r2SCAN+U gives KMnFeO4 [P21/m] a cell volume per atom of 13.5 Å3/atom.

r2SCAN predicts that monoclinic Mo3Al2Ge4 [C2, monoclinic] has a cell volume per atom of 15.0 Å3/atom.

PBEsol predicts that CuNb3O8 [P-1] has a cell volume per atom of 13.6 Å3/atom. In experiments on CuNb3O8 (P21/c), the volume is 11.67 Å³/atom (diffraction).

r2SCAN+rVV10 predicts that monoclinic Rb12Th6Se19 [Cm, monoclinic] has a cell volume per atom of 34.6 Å3/atom.

r2SCAN+rVV10 predicts that trigonal Ca3HfSn2N6 [P-3m1, trigonal] has a cell volume per atom of 12.9 Å3/atom.

r2SCAN+rVV10 predicts that scheelite-type NaIO4 [I41/a] has a cell volume per atom of 13.5 Å3/atom. Experimentally, it has a volume of 14.18 Å³/atom (diffraction).

HSE06 gives KMo2O4 [P-1] a cell volume per atom of 13.4 Å3/atom.

r2SCAN+rVV10 predicts that orthorhombic indium sesquiselenide [Pna21, orthorhombic] has a cell volume per atom of 26.1 Å3/atom. In the lab, In2Se3 (R-3m) shows a volume of 27.85 Å³/atom (diffraction).

r2SCAN gives CaGaB2O5(OH) [Pna21] a cell volume per atom of 10.7 Å3/atom.

r2SCAN+rVV10 gives triclinic ordered K0.5Na0.5SbSeS [P1, triclinic] a cell volume per atom of 28.7 Å3/atom.

r2SCAN gives stannite Ag2ZnSiSe4 [I-42m] a cell volume per atom of 24.1 Å3/atom.

r2SCAN+rVV10 gives monoclinic Ag2HgO2 [P21/c, monoclinic] a cell volume per atom of 16.5 Å3/atom. In the lab, Ag2HgO2 (P43212) shows a volume of 16.05 Å³/atom (diffraction).

r2SCAN+rVV10 predicts that cubic Os2TaAl [Fm-3m, cubic] has a cell volume per atom of 14.7 Å3/atom.

optB86b-vdW predicts that rhombohedral BiSiS3 [R-3, rhombohedral] has a cell volume per atom of 24.2 Å3/atom.

r2SCAN predicts that triclinic ordered Hf0.5Ti0.5NbO3N [P-1, triclinic] has a cell volume per atom of 10.8 Å3/atom.

r2SCAN+rVV10 gives CaYZnGaAs2O2 [R3m] a cell volume per atom of 18.2 Å3/atom.